First-principles data

With HSE06, we obtain for Pb$_3$SnO$_8$ (P3$_2$21) a calculated least direct gap of 1.77 eV. With HSE06, we obtain for SrH(OH) (P2$_1$/m) a calculated least direct gap of 4.51 eV, a density of 3.07 g/cm³ and an energy above competing phases of 11 meV/atom. Calculations on Pb$_4$TiO$_6$ (Cc) with HSE06 yield a calculated least direct gap of 3.44 eV, a calculated band gap with spin-orbit coupling of 3.01 eV, a density of 7.41 g/cm³ and an energy above competing phases of 85 meV/atom. Calculations on BiS$_2$ (C2/m) with HSE06 yield a calculated least direct gap of 1.92 eV. Calculations on Li2Ta4O11 (R-3c) with HSE06 yield a calculated least direct gap of 5.20 eV. Experimentally, ZnGeP2 (I-42d) has a smallest direct gap of 2.37 eV (chalcopyrite, 298 K) and a band gap of 2.0 eV (single crystal, absorption edge and electroreflectance). With HSE06, we obtain for chalcopyrite-type ZnGeP$_2$ a calculated least direct gap of 2.02 eV and a calculated band gap with spin-orbit coupling of 1.86 eV. Measurements on LiGaTe2 (I-42d) find a band gap of 2.31 eV (chalcopyrite) and a band gap of 2.41 eV. Calculations on chalcopyrite LiGaTe$_2$ with HSE06 yield a calculated least direct gap of 2.56 eV and a calculated band gap with spin-orbit coupling of 2.21 eV. Experiment gives LaLuO3 (Pnma) an optical gap of 5.6 eV (at an unstated temperature, on a single crystal). With HSE06, we obtain for perovskite LaLuO$_3$ a calculated least direct gap of 6.33 eV. Calculations on CuAlGeS$_4$ (I$\bar{4}$) with HSE06 yield a calculated least direct gap of 3.16 eV and a calculated band gap with spin-orbit coupling of 2.94 eV. With HSE06, we obtain for KSn$_3$As$_3$ (Pnma) a calculated least direct gap of 1.08 eV and a calculated band gap with spin-orbit coupling of 0.83 eV. Calculations on Ag$_2$W$_2$O$_7$ (P$\bar{1}$) with HSE06 yield a calculated least direct gap of 3.77 eV, a calculated band gap with spin-orbit coupling of 3.65 eV, a density of 7.05 g/cm³ and an energy above competing phases of -12 meV/atom. Calculations on CdGa$_6$Te$_{10}$ (C2) with HSE06 yield a calculated least direct gap of 1.46 eV. Calculations on ZnPdF$_6$ (R$\bar{3}$) with HSE06 yield a calculated least direct gap of 3.92 eV and a calculated band gap with spin-orbit coupling of 3.93 eV. Calculations on LuYO$_3$ (P6$_3$/mmc) with r²SCAN0 yield a calculated least direct gap of 5.86 eV, a density of 7.13 g/cm³ and an energy above competing phases of 85 meV/atom. With HSE06, we obtain for GeTe$_2$ (I$\bar{4}$2d) a calculated least direct gap of 1.59 eV. With HSE06, we obtain for Na6Sn2Se7 (C2/c) a calculated least direct gap of 2.41 eV and a calculated band gap with spin-orbit coupling of 2.35 eV. Calculations on Ba$_7$Sn(BO$_3$)$_6$ (R$\bar{3}$) with HSE06 yield a calculated least direct gap of 5.50 eV. With HSE06, we obtain for BaSm$_5$Al$_3$Si$_9$ON$_{20}$ (P1) (remark: 4f levels left out) a calculated least direct gap of 4.40 eV and a calculated band gap with spin-orbit coupling of 4.00 eV. Calculations on In$_4$GeTe$_4$ (I$\bar{4}$) with HSE06 yield a calculated least direct gap of 1.30 eV and a calculated band gap with spin-orbit coupling of 1.03 eV. Calculations on Ag$_2$SiS$_3$ (P2$_1$/c) with HSE06 yield a calculated least direct gap of 2.73 eV. With HSE06, we obtain for Ag2GeTe2S (Cmc21) a calculated least direct gap of 0.86 eV. Calculations on Zn$_4$SeS$_3$ (P$\bar{4}$3m) with HSE06 yield a calculated least direct gap of 3.04 eV and a calculated band gap with spin-orbit coupling of 2.98 eV. Calculations on AgCr$_3$O$_8$ (C2/m) with HSE06 yield a calculated least direct gap of 2.31 eV and a calculated band gap with spin-orbit coupling of 2.29 eV. Calculations on InWO$_4$ (P2/c) with r2SCAN yield a calculated least direct gap of 1.86 eV.